Computed values

Sb4SiTe7 (No. 164) ((0001)-plane biaxial strain: -2.4%) was studied in r²SCAN (remark: doubtful: the gap is so narrow that the bands may be crossed or inverted), where its calculated smallest direct gap equals 0.225 eV.
Within r²SCAN, TiFeGa (I4mm) (remark: doubtful) is found to have a volume of 14.0 Å³ per atom.
CoIn6 (P4/mmm) (-2% uniaxial strain along [100]) was studied in BEEF-vdW, where its density of states within about 0.2 eV of the Fermi level equals 0.656 states/eV per atom.
Within vdW-DF2, GeMo2SiV12 (No. 202) is found to have a formation energy of -0.10 eV per atom.
Within r²SCAN, CuLa3S7Si (No. 173) is found to have a hole mass (harmonic mean over directions) of 1.607 m_e.
Within optPBE-vdW, AuHgS (Cmcm) is found to have a formation energy of 0.05 eV per atom.
CuF6Si (No. 2) was studied in r²SCAN, where its net magnetic moment equals 0.12 μB per atom.
Within PET-OMat-S+D3(BJ) (machine-learned potential), Ge5Si5Sn6 (No. 156) ((0001)-plane biaxial strain: +2%) is found to have an energy relative to the unstrained cell of 7.195 meV/atom and a mean in-plane stress, positive in tension of 2.094 GPa.
TiMo2S2Se4 (P3m1) was studied in r2SCAN+D3(BJ), where its volume equals 20.5 Å³ per atom.
Mo2NbS3Se3 (No. 156) (ε = +1% along [1-100], all other strain components zero) was studied in LDA, where its density of states within about 0.2 eV of the Fermi level equals 0.313 states/eV per atom.
As3GeInZn (No. 8) was studied in HSE06 (remark: doubtful: it includes the strain energy of another functional's geometry), where its formation energy equals -0.26 eV per atom.
Within MACE-MPA-0 (machine-learned potential), BaGeIrO6 (No. 149) is found to have a shear modulus (Hill average) of 30.77 GPa, a Young's modulus (Hill average) of 82.51 GPa, an elastic constant C11 of 156.7 GPa, an elastic constant C12 of 83.47 GPa, an elastic constant C13 of 54.00 GPa and an elastic constant C33 of 107.3 GPa.
Experimentally, unstrained CrS (C2/c) has an ordered moment of 3.4 μB (for Cr, 77 K). Within LDA, CrS (No. 194) (+2.4% biaxial (0001) strain at constant perpendicular cell length) is found to have a density of states within about 0.2 eV of the Fermi level of 1.063 states/eV per atom, a mean Fermi velocity of 2.101 10⁵ m/s, a largest spin moment on one atom of 1.845 μB, a magnetocrystalline anisotropy (positive for an easy axis) of -0.014 meV/atom, a magnetocrystalline anisotropy per volume (positive for an easy axis) of -0.175 MJ/m³ and an orbital moment of the most magnetic element of -0.030 μB.
C5H10N2Te2 (No. 15) was studied in LDA, where its hole mass (harmonic mean over directions) equals 1.011 m_e.
Experimentally, TeZn (F-43m) at ambient pressure has a volume of 28.22 Å³/atom (diffraction). Within vdW-DF2, TeZn (No. 194) (4 GPa) is found to have a volume of 29.9 Å³ per atom.
Within GGA-PBEsol, Cr3Cu2SbSe8 (No. 166) (120° magnetic order) is found to have a largest spin moment on one atom of 2.676 μB and an energy relative to the parallel start of 54.62 meV per Cr atom.
Within LDA, Hg7In (No. 225) is found to have a density of states within about 0.2 eV of the Fermi level of 0.201 states/eV per atom.
Within LDA, AsGaPt5 (No. 123) is found to have a density of states within about 0.2 eV of the Fermi level of 0.167 states/eV per atom.
Within HISS+SOC, GaLaZn (No. 74) is found to have a calculated band gap of 0.00 eV.
As measured, C30H12O4 (P-1) has an optical gap of 2.2 eV (film, UV-vis absorption onset). C30H12O4 (No. 2) was studied in PBEsol+D3(BJ), where its calculated smallest direct gap equals 1.490 eV.
CdPb2S6Sn3 (No. 12) ([100] axis strained uniaxially by -3%) was studied in GGA-PBEsol, where its volume equals 23.6 Å³ per atom.
Within HISS, NbS (No. 187) (ε = +1.5% along [1-100], all other strain components zero) is found to have a calculated band gap of 0.00 eV.
B2Fe2Mn (No. 127) was studied in SevenNet-0 (machine-learned potential) (remark: doubtful: it relaxed to a cell whose proportions differ from the given one's by over 8%), where its volume equals 8.6 Å³ per atom.
Within r²SCAN, rhombohedral LaGaO3 (R-3c) (+5.4% shear strain between [0001] and [1-100]) is found to have a mean electron effective mass of 0.46 electron masses.
C5NbZr4 (No. 87) was studied in HSE06, where its volume equals 12.5 Å³ per atom.
CaN2Zr (No. 141) was studied in PET-OMAD-S (machine-learned potential), where its formation energy equals -1.61 eV per atom.
Cd3HgTe4 (Fmm2) (+0.75% uniaxial strain along [110]) was studied in r²SCAN, where its volume equals 35.4 Å³ per atom.
AlGaS3 (No. 36) was studied in r2SCAN+D3(BJ), where its lattice constant a equals 3.591 Å, its lattice constant b equals 18.43 Å, its lattice constant c equals 5.861 Å, its density equals 3.302 g/cm³ and its mean distance to the nearest neighbour equals 2.275 Å.
C18H16N4O2 (P-1) (at 2 GPa) was studied in rVV10 (remark: doubtful), where its mean electron effective mass equals 5.97 electron masses.
Within GGA-PBEsol, SrPtGa2Si (I4mm) (at 10 GPa) is found to have a volume of 17.7 Å³ per atom.
Al3Ga2Mg3Pd (No. 189) was studied in optB88-vdW, where its volume equals 18.5 Å³ per atom.
Cu3K2RbSb2 (No. 166) was studied in HSE06, where its density equals 4.148 g/cm³, its mean distance to the nearest neighbour equals 2.962 Å, its lattice constant a equals 6.134 Å, its lattice constant c equals 22.03 Å and its mean distance from the Sb site to its 3 nearest neighbours equals 2.531 Å.